Computed values

Calculations on NiCuAl2 in P4/mmm with PBEsol yield a cell parameter a of 2.896 angstrom, a cell parameter along the c axis of 5.853 angstrom, a ρ of 5.961 g/cc, a nearest-neighbor distance averaged over all atoms of 2.499 angstrom and a minimum distance between any two atoms of 2.481 angstrom.
With PBE, we obtain for a (11-20) surface slab of PtNiAl₃ (approximately 8 Å thick, with Co on the outermost Al sites) (remark: doubtful) a density of electronic states g(E) within roughly 0.2 eV on either side of the Fermi level of 0.836 states/eV per atom.
Calculations on ZnSiN₂ in P3m1, no. 156 with PET-OMat-S (machine-learned potential) yield a bulk elastic modulus of 162 GPa.
With rev-vdW-DF2, we obtain for a freestanding sheet of BiPTa₂O₄S₄ in Cm, no. 8 (2-layer slab) (remark: doubtful) an electron affinity of 4.2 eV.
Calculations on silicon incorporated on the nitrogen sublattice (Si_N) (site 6 of 6) in Ga₅AlN₆ in P3m1, no. 156 (5.56% Si doping) with PBEsol (remark: doubtful: the moment doesn't fit the electron count, so bands are partly filled on this k-mesh) yield a calculated maximum gap around the Fermi energy of 0.555 eV and a calculated electronic gap between occupied and empty levels of 0.000 eV.
With PET-MAD-S 1.6 (machine-learned potential), we obtain for PdPtGeSi in Pm, no. 6 a polycrystalline shear modulus in the Voigt-Reuss-Hill approximation of 63.62 GPa, a Young's modulus (Voigt–Reuss–Hill average) of 167.1 GPa, an ω_max(Γ) of the simulation cell of 355.7 cm⁻¹ and a formation energy referenced to the Pmc21 phases of Pt₂GeSi and Pd₂GeSi of -20.17 meV atom⁻¹.
Calculations on dhcp Pd in P63/mmc with PET-MAD-S 1.6 (machine-learned potential) yield an atomic volume of 15 Å^3/atom. When Pd (Fm-3m) is measured, the volume is 14.75 Å³/atom (diffraction).
Calculations on TaVN₂ in P-6, no. 174 with SevenNet-l3i5 (machine-learned potential) yield a polycrystalline shear modulus in the Voigt-Reuss-Hill approximation of 65.09 GPa, a Young's modulus (Voigt–Reuss–Hill average) of 181.9 GPa, an elastic modulus C11 of 351.8 GPa, an elastic modulus C12 of 298.1 GPa, an elastic modulus C13 of 208.2 GPa and an elastic modulus C33 of 528.0 GPa.
With PET-OMAD-S (machine-learned potential), we obtain for In₈P₃NAs₄ in R3m, no. 160 a bulk elastic modulus of 61 GPa.
With PBEsol, we obtain for Cd2SSe in R-3m (remark: doubtful) a density of electronic states g(E) within roughly 0.2 eV on either side of the Fermi level of 0.134 states/eV per atom.
With PBE, we obtain for SnPb₂Mg₃Se₆ in C2/m, no. 12 (remark: doubtful) a CBM effective mass of 0.26 m_e.
With optB86b-vdW, we obtain for zircon-type YVO₄ (remark: doubtful: it includes the strain energy of another functional's geometry) a ΔHf of -3.3 eV per atom.
Calculations on ordered Sn₀.₃₇₅Si₀.₅Ge₀.₁₂₅ in R3, no. 146 with SevenNet-0 (machine-learned potential) yield an elastic modulus C44 of 16.03 GPa, an ω_max(Γ) of the simulation cell of 332.3 cm⁻¹, a formation energy referenced to the R3 phases of Sn₃Ge₅ and Sn₃Si₅ of 7.016 meV atom⁻¹, a Poisson's ratio (Hill) of 0.373, an empirical-model Hv of 2.241 GPa and a longitudinal wave velocity of the polycrystalline aggregate of 3.959 km s⁻¹.
With PBE, we obtain for a neutral lithium-on-tin antisite defect (Li_Sn) in Li₄Mg₂PbSn in R-3m, no. 166 (32-site supercell, all Δμ = 0 relative to the elemental phases) (remark: doubtful) an energy of formation of 1.3 eV.
Calculations on gamma-TaNO (001) (12.8 Å thick film) with HSE06@PBE yield a calculated band-gap energy of 2.9 eV. As measured, bulk TaNO (C2/m) has an optical gap of 2.15 eV (roughly, at an unstated temperature).
Calculations on a freestanding sheet of ordered In₀.₅Ga₀.₅S in P-3m1, no. 164 (thickness 1 layer) with HSEsol yield a calculated direct band gap of 3.002 eV.
With PBE, we obtain for InN (10-10) (9.3 Å thick film) a VBM depth below vacuum of 5.1 eV.
With r2SCAN+SOC, we obtain for PdAu₄Cu₃Sn₄ in C2/m, no. 12 a density of electronic states g(E) within roughly 0.4 eV on either side of the Fermi level of 0.330 states/eV per atom.
With PBE, we obtain for tantalum incorporated on the hafnium sublattice (Ta_Hf) (4-fold site) in ordered Hf₀.₇₅Ti₀.₂₅O₂ in Fmm2, no. 42 (1 in every 6 substituted) a net μ_spin per cell of 1 Bohr magnetons and a largest local magnetic moment (spin contribution) of 0.360 Bohr magnetons.
With PBE+D3(BJ), we obtain for a neutral silicon-on-zinc antisite defect (Si_Zn) in MgZnSiO₄ in Imma, no. 74 (28 atoms per supercell) a calculated maximum gap around the Fermi energy of 1.700 eV and a calculated electronic gap between occupied and empty levels of 1.700 eV.
Calculations on Fe₂CoCu in Pmmm, no. 47 with PBE yield a density of electronic states g(E) within roughly 0.2 eV on either side of the Fermi level of 0.819 states/eV per atom, an average electron speed at the Fermi level of 3.160 10⁵ m/s, a spin polarization around the Fermi energy of -37.90 % and a largest local magnetic moment (spin contribution) of 2.494 Bohr magnetons.
With PET-OMAD-S+D3(BJ) (machine-learned potential), we obtain for a sheet of W3TeSe5 (remark: doubtful: the cell and its end members may not have kept one structure) a mixing enthalpy ΔH_mix with respect to WTe₂ and WSe₂ in the same 2D structure of 4.079 meV atom⁻¹.
With LDA, we obtain for silicon incorporated on the boron sublattice (Si_B) (site 1 of 2) in GaB₂As₃ in P3m1, no. 156 (1 in every 8 substituted) (remark: doubtful: it includes the strain energy of another functional's geometry) a ΔE_sub of 0.7 eV.
With r2SCAN, we obtain for ordered Hf₀.₁₂₅Ti₀.₈₇₅Si in Pm, no. 6 a density of electronic states g(E) within roughly 0.4 eV on either side of the Fermi level of 0.362 states/eV per atom.
With LDA, we obtain for BaSrCuO₂Br in R3m, no. 160 a calculated band-gap energy of 2.4 eV.
Calculations on wurtzite InP (10-10) in P6₃mc, no. 186 (7.3 Å thick film) with PBE yield a γ_surf of 0.5 J m⁻². In the lab, InP (F-43m) shows a surface energy of 0.86 J/m² ((110) face, fracture surface energy).
With rSCAN, we obtain for Cd₃ZnSe₂Te₂ (010) in Cm, no. 8 (11.1 Å thick film) a calculated direct band gap of 1.631 eV.
With PBEsol, we obtain for rhombohedral Sb in R-3m, no. 166 (remark: doubtful) a density of electronic states g(E) within roughly 0.2 eV on either side of the Fermi level of 0.087 states/eV per atom.
With LAK, we obtain for NiAl₂ in I4/mmm, no. 139 a density of electronic states g(E) within roughly 0.4 eV on either side of the Fermi level of 0.261 states/eV per atom.
With PBE+D3(BJ), we obtain for a freestanding sheet of MoVS₄ in Pmma, no. 51 (2-layer slab) a density of electronic states g(E) within roughly 0.2 eV on either side of the Fermi level of 0.542 states/eV per atom.
With RPBE, we obtain for MgSnAs₂ in R3m, no. 160 a polycrystalline shear modulus in the Voigt-Reuss-Hill approximation of 17.44 GPa, a Young's modulus (Voigt–Reuss–Hill average) of 45.50 GPa, an elastic modulus C11 of 71.59 GPa, an elastic modulus C12 of 35.02 GPa, an elastic modulus C13 of 19.61 GPa and an elastic modulus C33 of 61.73 GPa.
With PBE, we obtain for gallium incorporated on the zinc sublattice (Ga_Zn) in Cd₂ZnS₂Se in P3m1, no. 156 (1 in every 4 substituted) a cell parameter a of 4.165 angstrom, a cell parameter along the c axis of 10.25 angstrom, a mean dopant-site bond length (CN = 4) of 2.543 angstrom and an atomic volume change ΔΩ/Ω0 of 1.671 %.